Computed values

orthorhombic RbInSe (Cmcm) / DFT-HSE06 / calculated smallest direct gap 0.415 eV
tetragonal RbNa2CuO2 (I4/mmm) / DFT-r2SCAN / calculated smallest direct gap 2.568 eV
hexagonal cadmium sulfide, -2% strain applied along the [0001] axis / HLE17 / calculated smallest direct gap 2.236 eV; vs experiment: unstrained CdS (wurtzite, P63mc): band gap = 2.42 eV (at Γ)
stannite Cu2HgSnS4 / DFT-HSE06 / calculated smallest direct gap 0.742 eV; vs experiment: band gap = 0.9 eV (powder, diffuse reflectance)
rhombohedral Mg2Zn3S3Te2 (R3m), +2% strain applied along the [1-100] axis / DFT-HSE06 / calculated smallest direct gap 1.485 eV / elastic strain energy 2.068 meV/atom / longitudinal stress in uniaxial tension (+) or compression (−) 1.351 GPa
orthorhombic Cd2SnO4 (cadmium stannate) (Pbam) / DFT-HSE06 / calculated smallest direct gap 2.113 eV
tetragonal ordered Ge0.25Si0.75C (P-4m2), [001] axis strained by +3%, remaining dimensions unchanged / HISS / calculated smallest direct gap 2.932 eV
trigonal CaMg2N2 (calcium magnesium nitride) (P-3m1), -2.25% strain applied along the [0001] axis / DD-RSH-CAM / calculated smallest direct gap 3.666 eV; vs experiment: unstrained CaMg2N2 (trigonal P-3m1): band gap = 3.2 eV (powder, 300 K, diffuse reflectance)
trigonal K3HCl2 (P-3m1), -1.5% strain applied along the [11-20] axis / M05 / calculated smallest direct gap 6.228 eV
tetragonal GaAl2As2P (I-4m2) / DFT-HSE06 / calculated smallest direct gap 2.210 eV
rhombohedral Sn2Ge2STe3 (R3m), (0001) biaxial strain, ε∥ = +3%, ε⊥ = 0 / PBE0 / calculated smallest direct gap 1.505 eV
rhombohedral Na2PbHgCl6 (R3), [1-100] axis strained by +1.5%, remaining dimensions unchanged / DFT-HSE06 / calculated smallest direct gap 3.736 eV